DFT results

Crystal & Space group & Theory & Remark & Result & lab value \\
\hline
Na2O2 & P-62m & HSE06 & - & net spin moment 0.0 μB per atom & - \\
defect chalcopyrite cadmium gallium selenide & - & r2SCAN+rVV10 & without LO-TO splitting & top zone-centre optical mode 259 1/cm & highest zone-centre phonon 257 cm⁻¹ (single crystal, room-temperature Raman) \\